Calculations on Ba2ScTaO6 in Amm2 with PBEsol yield a calculated energy gap of 1.50 eV. As measured, Ba2ScTaO6 (Fm-3m) has a band gap of 4.66 eV (powder, diffuse reflectance). Calculations on AlGaMgO4 in R3m with PBE yield a V/N of 10.8 Å3/atom. Calculations on 4H-SiC in P63mc (+2.4% biaxial strain in the (0001) plane) with PET-OMAD-S+D3(BJ) (machine-learned potential) yield a strain energy per atom of 20.61 meV atom⁻¹ and an average in-plane stress (tensile positive) of 12.90 GPa. With optB88-vdW, we obtain for VMgSrO$_{4}$ in I4mm (at p = 5 GPa) a net spin moment of 0.12 μ_B/atom. Calculations on Al$_{2}$Hg$_{3}$S$_{6}$ in R3 with PBEsol yield a calculated E$_{g}$ (direct) of 1.090 eV. Calculations on NbVCSi in R3m (using the TiNbCSi cell parameters) with PBE yield a near-Fermi-level density of states (DOS, window half-width ≈ 0.2 eV) of 0.932 states/eV per atom and a mean Fermi speed of 3.369 10⁵ m/s. With PBE, we obtain for ordered Sn$_{0.25}$Ge$_{0.75}$Br$_{2}$ in P$\bar{6}$m2 a m$_{h}$* (harmonic average over directions) of 1.738 mₑ. Calculations on rutile-type CaCl$_{2}$ (at p = 6 GPa) with PBEsol yield a m$_{h}$* (harmonic average over directions) of 1.804 mₑ.